We ran r²SCAN+U on TlCa7YCu7F32 (P2) (remark: the magnetic order is undecided) and found that its largest atomic moment is 0.80 μB, its magnetisation is 0.02 T and its lead of parallel spins over the best other order is 0.0 meV per magnetic atom.

When 3R-NbS2 is calculated with r²SCAN+D4, the largest atomic moment is 0.44 μB, the magnetisation is 0.00 T and the lead of parallel spins over the best other order is -8 meV per magnetic atom.

We ran r2SCAN on Ti7Ga4O16 (R-3m, rhombohedral) (remark: the magnetic order is undecided) and found that its largest atomic moment is 0.70 μB, its magnetisation is 0.00 T, its size of the spin polarisation at Fermi level is 0.00 % and its lead of parallel spins over the best other order is -3 meV per magnetic atom.

We ran r2SCAN on TiSiS (I4/mmm, tetragonal) (remark: the magnetic order is undecided) and found that its largest atomic moment is 0.22 μB, its magnetisation is 0.06 T and its lead of parallel spins over the best other order is 1 meV per magnetic atom.

We ran r2SCAN on NbCu5Sm2Ba4O14 (P4/mbm, tetragonal) (remark: 4f moments left out) and found that its largest atomic moment is 0.50 μB, its magnetisation is 0.00 T, its size of the spin polarisation at Fermi level is 0.00 % and its lead of parallel spins over the best other order is -64 meV per magnetic atom.

We ran r2SCAN on ScHf2NbCo8 (R3m) and found that its largest atomic moment is 1.42 μB, its magnetisation is 0.62 T, its size of the spin polarisation at Fermi level is 18 % and its lead of parallel spins over the best other order is 11 meV per magnetic atom.

Experimentally, RhCoMnSb (alloy, F-43m) has a saturation moment per atom of 1.375 μB (5 K, SQUID magnetometry). We ran r2SCAN on RhCoMnSb (F-43m, cubic) and found that its largest atomic moment is 3.88 μB, its magnetisation is 1.19 T, its size of the spin polarisation at Fermi level is 100 % and its lead of parallel spins over the best other order is 190 meV per magnetic atom.

When Co3Ni2O8 (C2/m, monoclinic) is calculated with r2SCAN, the largest atomic moment is 1.41 μB, the magnetisation is 0.00 T, the size of the spin polarisation at Fermi level is 0.00 % and the lead of parallel spins over the best other order is -10 meV per magnetic atom.

When LaCoGa (P4/nmm) is calculated with r2SCAN, the largest atomic moment is 1.47 μB, the magnetisation is 0.00 T, the size of the spin polarisation at Fermi level is 0.00 % and the lead of parallel spins over the best other order is -34 meV per magnetic atom.

When Na7Pr16CuGeRu7O48 (P-1) is calculated with HSE06 (remark: 4f moments left out; the magnetic order is undecided), the largest atomic moment is 1.65 μB, the magnetisation is 0.02 T and the lead of parallel spins over the best other order is -4 meV per magnetic atom.

When Fe3Zr (R-3m, rhombohedral) is calculated with r2SCAN, the largest atomic moment is 2.63 μB, the magnetisation is 1.23 T, the size of the spin polarisation at Fermi level is 15 % and the lead of parallel spins over the best other order is 125 meV per magnetic atom.

When Al7Ag15GdLiB8O32 (P1, triclinic) is calculated with r2SCAN (remark: the magnetic order is undecided), the largest atomic moment is 6.82 μB, the magnetisation is 0.12 T and the lead of parallel spins over the best other order is 0.0 meV per magnetic atom.